First-principles data

[r2SCAN] Na2InRhCl6 (R3): average volume per atom = 25 Å³ per atom
[PBEsol] Y3PdZn2 (P4/mmm): average volume per atom = 21 Å³ per atom
[PET-OMAD-S (machine-learned potential)] GaAlNP (P222_1): average volume per atom = 15 Å³ per atom
[rVV10] SnPt2S4Se2 (P3m1), -1.5% axial strain in the [1-100] direction: average volume per atom = 21 Å³ per atom
[PBEsol] PtNi5Sn2 (I4/mmm): average volume per atom = 13 Å³ per atom
[SOGGA] Ba2Ca8ZnCd (I4/mmm): average volume per atom = 38 Å³ per atom
[LDA] Mg4PAsI2 (P2/m): average volume per atom = 23 Å³ per atom
[r2SCAN+D3(BJ)] TeO2 (Pmc2_1): average volume per atom = 15 Å³ per atom; vs experiment: TeO2 (P41212): volume = 14.70 Å³/atom (diffraction)
[HSEsol] Mn2B (I4/mcm), under biaxial strain of +2% in the (100) plane: average volume per atom = 8 Å³ per atom; vs experiment: unstrained Mn2B (I4/mcm): volume = 9.29 Å³/atom (diffraction)
[r2SCAN+rVV10] Zn8Al (I4/mmm): average volume per atom = 14 Å³ per atom
[r2SCAN] CsRbZn2Bi2 (P4mm): average volume per atom = 35 Å³ per atom
[rMS-RPBEl] Ru2CuAl3 (P3m1): average volume per atom = 14 Å³ per atom
[PET-OMAD-S+D3(BJ) (machine-learned potential)] Cd4SSeTe2 (P-42m): average volume per atom = 29 Å³ per atom
[r2SCAN] Ba2CdH6 (Fm-3m): average volume per atom = 15 Å³ per atom
[HSE03] NiAgCu3 (R3m) (remark: doubtful): average volume per atom = 13 Å³ per atom
[PBEsol] LiLaSe2 (P-3m1): average volume per atom = 25 Å³ per atom